In the lab, ZrAs (P63/mmc) shows a volume of 20.16 Å³/atom (diffraction).
Q: What does LAK give for ZrAs (R3m)?
A: The mean atomic volume is 21.1 A^3/atom.

Q: What does r2SCAN give for Na5CuO4 (C2/m)?
A: The m$_{e}$* is 1.42 m_0.

Q: What does PET-MAD-S 1.6 (machine-learned potential) give for Hf$_{2}$AlSi$_{2}$ (Immm, No. 71) (remark: without LO-TO splitting)?
A: The highest-frequency Γ mode without LO–TO splitting is 454 1/cm.

Task: estimate the CAM-B3LYP result for KTbS2 (R-3m).
Answer: largest on-site spin moment 5.894 Bohr magnetons

Experimentally, unstrained ScPO4 (I41/amd) has an optical gap of 7.5 eV (powder, exciton peak in VUV luminescence excitation spectrum).
Q: What does DSH give for ScPO4 (P21/c) (on the lattice of ScSbO4)?
A: The theoretical bandgap energy is 4.84 eV.

Q: What does PET-OMAD-S (machine-learned potential) give for ScAlB$_{4}$ (Pmmm, No. 47)?
A: The transverse acoustic velocity v$_{T}$ in polycrystalline form is 6.408 km s⁻¹ and the θ$_{D}$^el is 1010 K.

Task: estimate the PBEsol+DMFT result for TiTaMo4 (Cmmm).
Answer: max. long-lived d moment (PM state) 0.093 Bohr magnetons, largest instantaneous d-electron local moment 1.744 Bohr magnetons and effective mass enhancement 1.088

Task: estimate the PBEsol result for LuTiAl6 (P-6m2).
Answer: frequency of the lowest Γ-point optical mode (negative values denote imaginary frequencies) 119.8 1/cm, ab-plane electron-phonon resistivity at 300 K 38.98 μΩ-cm, ρ$_{ph}$(300 K) along c 51.74 μΩ-cm, λ 0.415 and electron mean free path at 300 K 4.820 nm